W in Im-3m by r²SCAN -> density of states N(E) averaged over approximately EF ± 0.2 eV 0.392 states/eV per atom, average electron speed at the Fermi level 8.738 10⁵ m/s, Drude ħω_p (rms average over x, y and z) 7.652 eV, product of resistivity and electron mean free path, averaged over directions 8.697 10⁻¹⁶ Ω m²; vs expt.: plasma energy 6.2 eV (295 K, Drude fit); W (Im-3m): product of resistivity and mean free path 10.1 10⁻¹⁶ Ω m² (film, by Fuchs' model, Fuchs-Sondheimer fit of resistivity against thickness)
boron antimonide (BSb) in P4/nmm by DFT-LDA (remark: doubtful) -> density of states N(E) averaged over approximately EF ± 0.2 eV 0.342 states/eV per atom, average electron speed at the Fermi level 9.051 10⁵ m/s
PdNiGe2 in Pmc2_1, using the PdNiSi2 cell parameters by r²SCAN -> density of states N(E) averaged over approximately EF ± 0.2 eV 0.231 states/eV per atom
molybdenum monophosphide (MoP) in Pnma by r²SCAN -> density of states N(E) averaged over approximately EF ± 0.2 eV 0.461 states/eV per atom